Simulation summary

Na2MnSnI6 in R3 by HSE06 -> formation energy -1.04 eV per atom
Ta5Pd in P4/mmm by r2SCAN -> volume 17.5 Å³ per atom
hexagonal SrAlSn in P-6m2 by PET-OMat-S (machine-learned potential) -> volume 29.9 Å³ per atom
cubic BaTaO3 in Pm-3m by r2SCAN -> bulk modulus 196 GPa
Pb3S2Se in I4/mmm by PBEsol -> lowest optical phonon at the zone centre (negative if imaginary) 27.57 cm⁻¹
MgNb2Ir3 in P4/mmm by PET-OMat-S (machine-learned potential) -> shear modulus (Hill average) 77.78 GPa, Young's modulus (Hill average) 205.0 GPa, elastic constant C11 295.8 GPa, elastic constant C12 130.5 GPa, elastic constant C13 142.4 GPa, elastic constant C33 265.1 GPa
Mg2Hg3Se3Te2 in R3m, +3% biaxial strain in the (0001) plane by PET-OMAD-S+D3(BJ) (machine-learned potential) (remark: without LO-TO splitting) -> highest zone-center phonon frequency 301 cm⁻¹
tetragonal MgO in P42/mnm, -1.5% uniaxial strain along [110] by PBEsol -> lowest optical phonon at the zone centre (negative if imaginary) 101.2 cm⁻¹, mean lattice thermal conductivity at 300 K 68.66 W/(m K), lattice thermal conductivity across the c axis at 300 K 61.58 W/(m K), lattice thermal conductivity along the c axis at 300 K 82.84 W/(m K), mean lattice thermal conductivity at 300 K with a single isotope of each element 74.03 W/(m K) [experimental value: unstrained MgO (Fm-3m): thermal conductivity = 37.7 W/(m K) (298 K), thermal conductivity = 36 W/(m K) (filler material), thermal conductivity = 60 W/(m K) (295 K)]
MgHg2Zn3Te6 in P3m1 by HSE06 -> lowest optical phonon at the zone centre (negative if imaginary) 18.11 cm⁻¹
trigonal InGaAl4Sb6 in P3m1 by HSE06 -> computed smallest direct gap 0.784 eV
cubic Cs6OTe2 in Fm-3m by LDA -> volume 38.1 Å³ per atom
Ba2Ra4As3I3 in P-1 by r2SCAN -> highest zone-centre vibration of the computed cell 132.4 cm⁻¹, energy of mixing from Ra2AsI and Ba2AsI in the R-3m structure 2.655 meV/atom
rhombohedral TaW6 in R-3m by PBEsol -> density of states within about 0.2 eV of the Fermi level 0.394 states/eV per atom, shear modulus (Hill average) 148.3 GPa, Young's modulus (Hill average) 383.2 GPa, elastic constant C11 499.2 GPa, elastic constant C12 204.5 GPa, elastic constant C13 216.7 GPa
Zn3STe2 in P63mc by PBEsol -> elastic constant C13 32.57 GPa, elastic constant C33 112.1 GPa, elastic constant C44 20.91 GPa, Poisson's ratio (Hill average) 0.304, longitudinal speed of sound in a polycrystal 4.080 km/s, transverse speed of sound in a polycrystal 2.164 km/s
orthorhombic Gd3Pd5RhIn3 in Imm2 by PET-OMat-S (machine-learned potential) -> volume 19.9 Å³ per atom
cubic ScZrRuIr in F-43m by PBEsol -> volume 16.6 Å³ per atom
tetragonal Cd3ZnSe4 in P-4m2 by evGW0@r2SCAN -> computed smallest direct gap 1.662 eV
rhombohedral Ba3P2O8 in R-3m, +6.75% shear strain between [1-100] and [11-20] by AM05 -> computed band gap 5.32 eV
rhombohedral LaH2I in R-3m by PET-OMAD-S+D3(BJ) (machine-learned potential) -> formation energy -0.98 eV per atom
tetragonal YNiHgSn2 in I-4m2 by r2SCAN -> volume 22.4 Å³ per atom
rhombohedral Al4PSb3 in R3m by PBEsol -> computed band gap 0.29 eV
Ba2NiCuAs2 in P-6m2 by PET-OMat-S (machine-learned potential) -> bulk modulus 55 GPa
Pb3SnS4 in R-3m, +2.4% biaxial strain in the (0001) plane by HSE06 -> computed smallest direct gap 0.620 eV, energy relative to the unstrained cell 7.872 meV/atom, mean in-plane stress, positive in tension 1.976 GPa
beta-Ti3Au by LDA -> volume 15.6 Å³ per atom [experimental value: volume = 16.54 Å³/atom (diffraction)]